Calculated properties

Mg2 Pb1 S1 Se2 [No. 164] (cell parameters taken from PbCd₂SSe₂) was studied in LDA, where its calculated lowest direct band-gap energy E_dir equals 1.125 eV.

ordered Cd₀.₂₅Zn₀.₇₅S [No. 6] (-2.4% equibiaxial strain in (100)) was studied in r2SCAN, where its calculated lowest direct band-gap energy E_dir equals 2.300 eV. Measurements on Cd0.25Zn0.75S (alloy, P63mc) find a band gap of 3.2 eV (film, optical absorption).

Bi1 Sb1 Te3 [No. 160] was studied in HSE06, where its calculated lowest direct band-gap energy E_dir equals 0.323 eV.

Within AM05, RbNbO₃ (rubidium niobate) [No. 6] (cell parameters taken from KNbO₃) is found to have a calculated lowest direct band-gap energy E_dir of 2.494 eV.

Al1 As2 B3 N2 [No. 25] was studied in LDA, where its calculated lowest direct band-gap energy E_dir equals 0.973 eV.

ordered ZnSe₀.₆Te₀.₄ [No. 44] was studied in HSE06@PBE, where its calculated lowest direct band-gap energy E_dir equals 1.644 eV.

Within GW (G₀W₀@PBE), ordered GeS₀.₅Te₀.₅ [No. 8] is found to have a calculated lowest direct band-gap energy E_dir of 0.894 eV.

Ge1 N4 Si1 Zn2 [No. 7] was studied in HSE06@PBE, where its calculated lowest direct band-gap energy E_dir equals 4.251 eV.